With DFT-r2SCAN, we obtain for Pt$_{2}$Zr$_{2}$O (P4/mmm, tetragonal) a ρ of 12.26 g/cm3, an average distance from each atom to its closest neighbor of 2.330 Å, an a-axis lattice constant of 4.301 Å, a unit cell dimension c of 4.311 Å and an average first-shell bond length around the Pt site of 2.917 Å.

As measured, unstrained CaH2 (Pnma) has a volume of 12.23 Å³/atom (293 K, diffraction). With DFT (LDA), we obtain for CaH2 (Fm-3m) (-0.5% biaxial strain in the (001) plane) an average volume per atom of 12.4 Å³ per atom.

With BLYP, we obtain for Mo3Fe2 (P4/mmm) a net spin moment of 0.73 Bohr magnetons per atom.

With GFN1-xTB (tight binding), we obtain for Pd$_{8}$Al (I4/mmm, tetragonal) an average volume per atom of 15.4 Å³ per atom.

Calculations on SiN$_{2}$ (Pa-3, cubic) (uniaxial strain ∥ [001]: -2.4%) with DFT-PBEsol yield a CBM effective mass of 0.66 m_e.

As measured, Fe2TiO4 (Fd-3m) has a saturation moment per atom of 0.029 μB (ulvöspinel, in a saturating field, approximate; weak net moment of a nominal antiferromagnet). Calculations on Fe$_{2}$TiO$_{4}$ (Fd-3m, cubic) with DFT-r2SCAN yield a net spin moment of 1.14 Bohr magnetons per atom.

With PBEsol+DMFT, we obtain for Sc2WMo (P4mm) a maximum long-time d-shell magnetic moment in the paramagnetic phase of 0.072 Bohr magnetons, a largest instantaneous d-electron local moment of 1.730 Bohr magnetons and a quasiparticle mass enhancement 1/Z of 1.023.

Calculations on CdAl$_{2}$O$_{4}$ (P2$_{1}$/m, monoclinic) with EV93 (remark: doubtful) yield a hole eff. mass (directional harmonic avg.) of 1.001 m_e.

Calculations on YSc$_{3}$O$_{6}$ (R-3, rhombohedral) with TASK yield an onset energy of strong light absorption (abs. coeff. 10/μm) of 5.735 eV, a spectral reflectance at 589 nm of 9.921 %, a RI at 589 nm of 1.920, a k (589 nm) of 0.000, a RI at 193 nm of 2.660 and a k (193 nm) of 0.446.

With DFT-PBEsol, we obtain for InLaPd$_{2}$ (R-3m, rhombohedral) a ΔH$_{f}$ of -0.76 eV per atom.

With SG4, we obtain for KTaSe2 (P63/mmc) a ΔH$_{f}$ of -0.94 eV per atom.

Calculations on V$_{2}$Pt$_{3}$S$_{6}$Se$_{4}$ (P3m1, trigonal) (with the lattice vectors of Nb$_{2}$Pt$_{3}$S$_{6}$Se$_{4}$) with rev-vdW-DF2 yield a computed energy band gap of 0.00 eV.

Calculations on MnFe$_{2}$Si$_{3}$ (Cmmm, orthorhombic) with RPA@PBEsol (remark: doubtful: it includes the strain energy of another functional's geometry) yield a ΔH$_{f}$ of -0.20 eV per atom.

With PET-OMat-S (machine-learned potential), we obtain for Fe$_{5}$Si (P-62m, hexagonal) a ΔH$_{f}$ of -0.11 eV per atom.

With DFT-HSE06, we obtain for Cd$_{4}$SSe$_{2}$Te (R3m, rhombohedral) (remark: doubtful: it includes the strain energy of another functional's geometry) a ΔH$_{f}$ of -0.68 eV per atom.

Calculations on Rn (Im-3m, cubic) with B1WC yield a computed direct gap E$_{g}$,dir of 6.213 eV.

Calculations on Co2Ag3Cu3 (Amm2) (+4.5% shear strain between [010] and [001]) with DFT-HSE06 yield a N(E) within ~0.2 eV of E$_{F}$ of 0.199 states/eV per atom, a spin polarisation near the Fermi level of 4.73 % and a maximum atom-resolved spin moment of 2.241 Bohr magnetons.

With DFT-r2SCAN, we obtain for Li$_{3}$BrI$_{2}$ (Imm2, orthorhombic) a CBM effective mass of 0.38 m_e.

Calculations on Rb$_{2}$SiH$_{6}$ (Fm-3m, cubic) ((111) in-plane biaxial strain of -2%) with PET-OMAD-S (machine-learned potential) yield a strain-induced change in total energy of 1.320 meV/atom and an average in-plane stress (tensile positive) of -0.767 GPa.

Calculations on Ir4CuPd3 (Fmm2) with DFT-PBEsol yield a N(E) within ~0.2 eV of E$_{F}$ of 1.193 states/eV per atom.

With DFT-r2SCAN, we obtain for Mn$_{3}$Co (P6$_{3}$/mmc, hexagonal) (external pressure of 2 GPa) a N(E) within ~0.2 eV of E$_{F}$ of 1.099 states/eV per atom, a Voigt–Reuss–Hill shear modulus of 160.2 GPa, an aggregate Young's modulus Y (VRH) of 410.8 GPa, a C$_{11}$ of 513.8 GPa, a C$_{12}$ of 224.2 GPa and a C$_{13}$ of 186.1 GPa.

Calculations on O (P4$_{2}$/mnm, tetragonal) (external pressure of 4 GPa) with TPSS yield a maximum atom-resolved spin moment of 0.804 Bohr magnetons.

With vdW-DF2, we obtain for MgCd$_{2}$Cl$_{6}$ (C2/m, monoclinic) (with the lattice vectors of MgZn$_{2}$Cl$_{6}$) (remark: doubtful) a hole eff. mass (directional harmonic avg.) of 2.437 m_e.

Calculations on CdHgSi$_{2}$P$_{4}$ (I-4, tetragonal) with DFT-HSE06 (remark: doubtful: it includes the strain energy of another functional's geometry) yield a ΔH$_{f}$ of -0.20 eV per atom.